formula & space group & system & method & remark & result & observed \\
\hline
Mg2Cu3O5 & Imm2 & - & r2SCAN meta-GGA & - & density of states within about 0.2 eV of the Fermi level 0.754 states/eV per atom & - \\
C16 Zr2Ni & - & +3% (001) biaxial strain & DFT (PBE) & - & strain normal to the (001) plane -3.043 % & - \\
CaMgAsI & Pmm2 & - & MS2 & doubtful: it includes the strain energy of another functional's geometry & energy of formation -0.95 eV/atom & - \\
LuTaO4 & P2/c & - & DFT-LDA & doubtful: it includes the strain energy of another functional's geometry & energy of formation -3.56 eV/atom & - \\
Zn5Se2Te3 & R3m & - & PET-OMAD-S (machine-learned potential) & - & lowest optical phonon at the zone centre (negative if imaginary) 29.95 cm⁻¹ & - \\
Ca6SiGeO2 & Imm2 & - & MACE-MPA-0 (machine-learned potential) & - & lowest optical phonon at the zone centre (negative if imaginary) -41.19 cm⁻¹ & - \\
Si3GeSn2 & Imm2 & -1% (001) biaxial strain & r2SCAN meta-GGA & - & volume 24.7 Å³/atom & - \\
Pb7S4Se3 & R-3m & -3% axial strain in the [11-20] direction & DFT (PBEsol) & - & theoretical band gap 0.00 eV & - \\
Mg3ZnGe2Si2N8 & P1 & - & PET-OMat-S (machine-learned potential) & - & energy of formation -0.83 eV/atom & - \\
TaSi2 & I4/mmm & - & PET-OMAD-S (machine-learned potential) & - & shear modulus (Hill average) 105.3 GPa; Young's modulus (Hill average) 262.6 GPa; elastic constant C11 238.9 GPa; elastic constant C12 142.5 GPa; elastic constant C13 116.1 GPa; elastic constant C33 339.8 GPa & TaSi2 (P6422): shear modulus 151 GPa (295 K, resonant ultrasound spectroscopy), Young's modulus 359 GPa (295 K, resonant ultrasound spectroscopy) \\
MgTiO3 & P4mm & under 5 GPa & GW (G₀W₀@PBE) & - & theoretical band gap 4.14 eV & MgTiO3 (geikielite, R-3) at ambient pressure: band gap 3.7 eV \\
wurtzite CdS & P6_3mc & - & DFT (PBEsol) & - & bulk modulus 62 GPa & bulk modulus 62 GPa \\
SnSiO4 & P-6m2 & - & RPBE & doubtful: it includes the strain energy of another functional's geometry & energy of formation -1.79 eV/atom & - \\
TaN & P-6m2 & same cell size and shape as WN & PET-OMAD-S (machine-learned potential) & - & shear modulus (Hill average) 239.8 GPa; Young's modulus (Hill average) 598.7 GPa; elastic constant C11 714.5 GPa; elastic constant C12 264.2 GPa; elastic constant C13 195.8 GPa; elastic constant C33 832.8 GPa & unstrained TaN (hexagonal): Young's modulus 590 GPa \\
TiVO4 & Cmmm & +4.5% axial strain in the [001] direction & DFT (PBE) & - & longest distance from Ti to its first shell of neighbours 1.989 Å; mean transverse strain -1.754 % & - \\
ZrMoN2 & P-3m1 & - & SevenNet-l3i5 (machine-learned potential) & - & lowest optical phonon at the zone centre (negative if imaginary) 83.21 cm⁻¹ & - \\
cubic SrF2 & - & under 8 GPa & DFT (PBE) & - & static permittivity 6.2 & SrF2 (fluorite, Fm-3m) at ambient pressure: static permittivity 6.5 (298 K) \\
GeBi2SeTe3 & - & 2D slab & DFT (PBE) & doubtful: the gap is so narrow that the bands may be crossed or inverted & theoretical band gap 0.09 eV & - \\
VCoSi & P-62m & - & PET-OMat-S (machine-learned potential) & - & energy of formation -0.54 eV/atom & - \\
cubic GaAs & - & - & GFN1-xTB (tight binding) & - & volume 24.1 Å³/atom & volume 22.59 Å³/atom (diffraction) \\
Au2ZnSiS4 & I-42m & under 4 GPa & DFT (PBEsol) & - & mean electron mass 0.10 m_e & - \\
Ti2Si3C5 & P3m1 & +1% axial strain in the [0001] direction & HSE06 hybrid DFT & - & theoretical smallest direct gap 2.048 eV & - \\
BiTaO4 & Cmmm & - & DFT (PBEsol) & - & lattice constant a 7.199 Å; lattice constant b 7.303 Å; lattice constant c 3.218 Å; density 8.910 g/cm³; mean distance to the nearest neighbour 2.040 Å; shortest distance from Bi to another atom 2.308 Å & BiTaO4 (phase not stated): density 9.149 g/cm³ (from XRD lattice parameters) \\
Li3As & P6_3/mmc & - & PET-OMAD-S (machine-learned potential) & - & bulk modulus 34 GPa & - \\